Simulation summary

| crystal | symmetry | system | method | remark | volume [Å^3/atom] | measured |
|---|---|---|---|---|---|---|
| lanthanum scandate (LaScO3) | R-3c | external pressure of 2 GPa | r2SCAN meta-GGA | - | 13.2 | LaScO3 (Pnma) at ambient pressure: volume 13.31 Å³/atom (diffraction) |
| C1 N1 Ti1 W1 | R3m | external pressure of 3 GPa | WC | - | 9.9 | - |
| cubic perovskite SnTiO3 | - | - | r²SCAN+rVV10 | - | 11.9 | - |
| orthorhombic tridymite (silica) | C2221 | under uniaxial strain of -1.5% in the [010] direction | DFT (PBEsol) | - | 15.3 | unstrained SiO2 (C2221): volume 15.08 Å³/atom (diffraction) |
| Fe3Co3Ga2C | P4mm | at 3 GPa | DFT (PBE) | - | 11.0 | - |
| tantalum dioxyfluoride (TaO2F) | P42/mmc | external pressure of 3 GPa | DFT (PBE) | - | 15.1 | - |
| Ta5CN4 | R-3m | at 3 GPa | DFT (PBE) | - | 10.6 | - |
| ScNbS4 | P2/m | +1.5% biaxial strain in the (100) plane | rev-vdW-DF2 | - | 21.0 | - |
| Hf1 S4 Zr1 | P-3m1 | (0001) plane strained biaxially by +0.8% | MACE-MPA-0+D3(BJ) (machine-learned potential) | - | 22.1 | - |
| Ir1 Ni3 Si4 | Pm | - | DFT (PBE) | - | 12.9 | - |
| sodium indate (NaInO2) | R-3m | under uniaxial strain of -1% in the [11-20] direction | MACE-MPA-0 (machine-learned potential) | - | 12.9 | - |
| Lu1 O4 Sb1 | P21212 | - | PW91 | doubtful: it relaxed to a cell whose proportions differ from the given one's by over 8% | 12.8 | - |